DFT results

BaPtTeO6 (space group P312)
functional: AM05
effective mass of electrons: 1.34 m_0

cubic Fe4 Hf1 Ti1 (space group F-43m)
functional: HSE06
remark: doubtful
D(E) averaged from about 0.2 eV below to about 0.2 eV above EF: 0.317 states/eV per atom
spin polarization P close to the Fermi level: 14.17 %
highest spin magnetic moment among all atomic sites: 2.774 Bohr magnetons

Rb2Li2MgZnSe4 (space group C222)
functional: HSE06
calculated energy band gap: 3.2 eV

monoclinic Ga1 In2 P3 Y6 (space group C2/m), -0.5% biaxial strain in the (010) plane
functional: PET-OMat-S (machine-learned potential)
lowest optical phonon frequency at Γ (imaginary shown as negative): 46.70 cm-1

cubic F1 La1 O1 (space group F-43m)
functional: optB88-vdW
V/N: 16 Å3/atom
experiment: F1 La1 O1 (R-3m): volume 15.96 Å³/atom (diffraction)

trigonal Au2 In2 Sb1 (space group P-3m1), -4.5% uniaxial strain along [11-20]
functional: LDA
D(E) averaged from about 0.2 eV below to about 0.2 eV above EF: 0.378 states/eV per atom
energy difference ΔE with respect to the unstrained lattice: 1.824 meV atom⁻¹
uniaxial stress (+ tensile, − compressive): -0.739 GPa

trigonal Br6 Cs1 Li1 Rb1 Rh1 (space group P3m1), +3% biaxial strain in the (11-20) plane, other dimensions held
functional: PBEsol
low-frequency dielectric constant: 9

monoclinic Ga1 In3 P2 Sb2 (space group Cm)
functional: r2SCAN
lowest optical phonon frequency at Γ (imaginary shown as negative): 36.49 cm-1